RbAlSbH (P3m1) | r2SCAN0 | calculated bandgap energy: 3.30 eV
HfZrTiS6 (P3m1), +1.5% uniaxial strain along [11-20], other dimensions held | PET-OMat-S+D3(BJ) (machine-learned potential) | lowest Γ-point phonon frequency excluding acoustic modes (imaginary reported as negative): -28.16 1/cm
bismuth molybdenum nitride (BiMoN3) (#63), on the lattice of YMoN3 | r2SCAN meta-GGA | lowest Γ-point phonon frequency excluding acoustic modes (imaginary reported as negative): 38.92 1/cm
indium cobalt nickel antimonide (In2CoNiSb2) (#160), +0.5% biaxial strain in the (10-10) plane | PET-OMat-S (machine-learned potential) (remark: without LO-TO splitting) | highest phonon wavenumber at q = 0 (without LO–TO splitting): 184 1/cm
Al8NP7 (#115) | DFT (PBEsol) | mean atomic volume: 18.8 Å^3/atom
Ti-Pd compound Ti5Pd (#65) | r2SCAN meta-GGA | lowest Γ-point phonon frequency excluding acoustic modes (imaginary reported as negative): 63.67 1/cm
rubidium iridium sulfide (RbIrS2) (#166) | r2SCAN meta-GGA | me*: 0.39 m₀
LaNi4Ag (F-43m) | PET-OMat-S (machine-learned potential) | compression modulus: 120 GPa
strontium bismuth sulfide (Sr2Bi2S7) (#74) | DFT (PBEsol) | formation energy from the elements: -0.79 eV atom⁻¹
Ti3NbAl2Ru6 (C2/m) | BLYP (remark: doubtful: it includes the strain energy of another functional's geometry) | enthalpy of mixing ΔH_mix from the P4/mmm end members TiNbRu2 and TiAlRu2: -65.70 meV per atom
WZnAl2 (Fmmm) | HSE12s | mean atomic volume: 14.6 Å^3/atom
Cd6SeTe5 (R3) | DFT (PBEsol) (remark: doubtful) | mean high-frequency relative permittivity: 8.661 | zero-frequency electronic refractive index (directional average): 2.943
chalcopyrite CuBS2 | r2SCAN meta-GGA | mean atomic volume: 14.1 Å^3/atom
La-Sc-Mg compound LaSc2Mg3 (#123) | DFT-LDA | density of states N(E) averaged over approximately EF ± 0.2 eV: 0.957 states/eV per atom
CdNiC2O6 (#148), -1% biaxial strain in the (0001) plane | DFT-LDA | maximum site-projected spin moment: 1.555 Bohr magnetons
lutetium aluminum gallium nitride (Lu6AlGaN2) (#225) | HSE06 hybrid DFT (remark: without LO-TO splitting) | highest phonon wavenumber at q = 0 (without LO–TO splitting): 461 1/cm
scandium indium nitride (Sc2InN) (#194) | DFT (PBEsol) | electron-phonon resistivity at 300 K: 18.1 μΩ·cm
C4Nb5Mo3 (#8) | optB86b-vdW | density of states N(E) averaged over approximately EF ± 0.4 eV: 0.444 states/eV per atom
Na2MgGeTe4 (I-4) | DFT (PBEsol) | crystal density: 4.046 g/cc | mean nearest-neighbor separation: 2.758 Å | cell length a: 7.487 Å | c lattice constant: 9.567 Å | average of the 4 shortest interatomic distances from the Na site: 3.187 Å
In2AsBi (#122) | GAM | mean atomic volume: 36.9 Å^3/atom
niobium zinc aluminum carbide (Nb4ZnAlC2) (#187) | HSE06 hybrid DFT | formation energy from the elements: -0.58 eV atom⁻¹
chalcopyrite BeGeN2 | r2SCAN meta-GGA | harmonic average of the effective mass of holes over crystal directions: 0.524 m₀ | G_Hill: 153.4 GPa | polycrystalline Young's modulus (Hill): 369.2 GPa | elastic stiffness constant C11: 333.6 GPa | elastic stiffness constant C12: 140.4 GPa
A15 Nb3Sn (Pm-3n), -1% uniaxial strain along [111] | DFT (PBEsol) | density of states N(E) averaged over approximately EF ± 0.2 eV: 1.446 states/eV per atom | elastic strain energy: 0.551 meV per atom | σ (uniaxial, tension positive): -0.835 GPa
La2Pd2SiAs (#187) | r2SCAN meta-GGA | electron-phonon resistivity at 300 K: 42.9 μΩ·cm
scheelite-type YVO4 | r2SCAN meta-GGA | lowest Γ-point phonon frequency excluding acoustic modes (imaginary reported as negative): 151.9 1/cm | isotropic average of the lattice thermal conductivity tensor at 300 K: 7.355 W/mK | phonon thermal conductivity perpendicular to the c-axis at 300 K: 7.889 W/mK | c-axis component of the lattice thermal conductivity tensor at 300 K: 6.289 W/mK | lattice thermal conductivity (κxx + κyy + κzz)/3 at 300 K with one isotope per element: 7.359 W/mK; vs experiment: YVO4 (I41/amd): thermal conductivity 8.9 W/(m K) (in the basal plane, 295 K, quasi-one-dimensional flash method), thermal conductivity 12.1 W/(m K) (along c, 295 K, quasi-one-dimensional flash method); YVO4 (zircon, I41/amd): thermal conductivity 9.6 W/(m K) (single crystal, along a, 300 K, undoped)
W-Ru-Cu compound WRu2Cu (#225) | HSE06 hybrid DFT | mean atomic volume: 13.6 Å^3/atom
vanadium boride (VB) (#62) | DFT (PBEsol) | lowest Γ-point phonon frequency excluding acoustic modes (imaginary reported as negative): 274.7 1/cm
MgLu2SiO6 (#87) | MS-PBEl | formation energy from the elements: -2.99 eV atom⁻¹
FePtNi (I4mm), +0.8% biaxial strain in the (110) plane | SCAN | density of states N(E) averaged over approximately EF ± 0.2 eV: 0.690 states/eV per atom | mean carrier speed at the Fermi energy: 4.635 10⁵ m/s | DOS spin polarization near EF: -53.81 % | maximum site-projected spin moment: 3.169 Bohr magnetons
Cu-Ni-Co compound Cu5NiCo2 (#139) | EAM (force field) | mean atomic volume: 11.5 Å^3/atom
titanium nickel silicide (TiNiSi4) (#166) | DFT-LDA | formation energy from the elements: -0.43 eV atom⁻¹
AuCuS (Cmcm) | DFT (PBEsol) | mean atomic volume: 17.9 Å^3/atom